At the GGA-PBEsol level, Bi2Te3 (space group R-3m) (-2.25% biaxial strain in the (0001) plane, other dimensions held) shows a computed smallest direct gap of 0.227 eV. As measured, unstrained Bi2Te3 (R-3m) has a smallest direct gap of 0.18 eV.
According to HSE06+D3(BJ)-ATM, LaF3 (space group Pnma, #62) (-0.5% uniaxial deformation along [100]) has a computed smallest direct gap of 9.677 eV. Measurements on unstrained LaF3 (P-3c1) find a band gap of 10.0 eV (approximate).
According to HSE, an isolated sheet of WMoO6 has a computed smallest direct gap of 1.931 eV.
At the GW (G0W0@PBE) level, Li2BiNbO6 (space group R-3, #148) shows a computed smallest direct gap of 2.503 eV.
At the HSE06@PBE level, RbGeI3 (space group Pm-3m) (at 1.5 GPa) shows a computed smallest direct gap of 0.853 eV.
At the GGA-PBEsol level, YSc2InN4 (space group P4mm, #99) (ε_biax = -0.75% in the (001) plane) shows a computed smallest direct gap of 0.318 eV.
According to GGA-PBE, TeO3 (space group R-3c) (at 5 GPa) has a computed smallest direct gap of 1.392 eV.
At the HSEsol level, TiSn2S2Se4 (space group P3m1, #156) (remark: doubtful: the step to a band edge, which was taken from another method's bands, may not hold here) shows a computed smallest direct gap of 0.852 eV.
According to GW (G0W0@PBE), HgBe3S2Se2 (space group Pmm2, #25) (ε_biax = -2% in the (010) plane) has a computed smallest direct gap of 2.326 eV.
According to HSE, an isolated sheet of BiCl3 has a computed smallest direct gap of 4.385 eV.
According to GLLB-SC, Ge3Si13 (space group Cm) (+1.6% biaxial strain in the (001) plane) has a computed smallest direct gap of 1.176 eV.
At the DFT-LDA level, WS2 (space group P6_3/mmc, #194) (+0.75% uniaxial deformation along [1-100]) shows a computed smallest direct gap of 1.767 eV. Measurements on unstrained WS2 (P63/mmc) find a smallest direct gap of 2.0 eV (300 K, A exciton transition energy, exciton binding not added).
According to PBE+U, Li2TaNbO6 (space group R3, #146) has a computed smallest direct gap of 3.505 eV.
At the GLLB-SC level, rutile GeO2 (space group P4_2/mnm, #136) (-4.5% uniaxial deformation along [001]) shows a computed smallest direct gap of 3.832 eV. As measured, unstrained GeO2 (rutile, P42/mnm) has an optical gap of 5.35 eV (direct-allowed transition).
According to HSE, Hf2ZrTiO8 (space group Cm, #8) (pressure: 4 GPa) has a computed smallest direct gap of 4.704 eV.
According to mBJ, Al2InGaO6 (space group P-3m1, #164) has a computed smallest direct gap of 4.825 eV.
According to HSE06@PBE, InGa2P3 (space group P3m1) has a computed smallest direct gap of 1.426 eV.
At the GGA-PBEsol level, Sr2HfPbO6 (space group P4/mmm, #123) shows a computed smallest direct gap of 1.296 eV.
At the HSE06@PBE level, GeSi2N4 (space group Pm, #6) (ε_biax = +1% in the (001) plane) shows a computed smallest direct gap of 4.845 eV.
According to HSE, CdIn2O4 (space group Imma) has a computed smallest direct gap of 1.632 eV.
At the HSE06@PBE level, Ba4ZrSnO8 (space group C2/m, #12) shows a computed smallest direct gap of 5.330 eV.
At the HSE level, Cu2ScAlO4 (space group P-3m1, #164) shows a computed smallest direct gap of 3.793 eV.
According to HSE06@PBE, a sheet of SnCdTe2 has a computed smallest direct gap of 1.883 eV.
According to HSE06@PBE, Pb2WO5 (space group C2/m, #12) has a computed smallest direct gap of 4.329 eV. Experiment gives Pb2WO5 (C2/c) a band gap of 3.4 eV (powder, UV/Vis reflectance edge).
According to B3LYP, AgSe2NbO7 (space group Cmcm) has a computed smallest direct gap of 3.121 eV. When it is measured, the band gap is 3.12 eV (powder, 295 K, diffuse reflectance).
At the HSEsol level, ZnCdSnO3 (space group P4mm, #99) shows a computed smallest direct gap of 1.433 eV.
At the GGA-PBE level, ScAlSi2O7 (space group C2) (+1.5% biaxial strain in the (100) plane) shows a computed smallest direct gap of 4.577 eV.
According to HSEsol, Pb2ZrTiO6 (space group P4mm, #99) has a computed smallest direct gap of 3.954 eV.
At the WC level, ScInN2 (space group P3m1, #156) shows a computed smallest direct gap of 1.425 eV.
At the GGA-PBEsol level, ZrSiO4 (space group I41/amd) (+1.5% biaxial strain in the (100) plane, other dimensions held) shows a computed smallest direct gap of 4.793 eV.
According to GGA-PBE, rutile (TiO2) has a computed smallest direct gap of 1.854 eV. Experiment gives it a smallest direct gap of 3.2 eV (rutile).
According to GFN1-xTB (tight binding), SnSi7 (space group P3m1, #156) (ε_biax = +2% in the (0001) plane) has a computed smallest direct gap of 0.411 eV.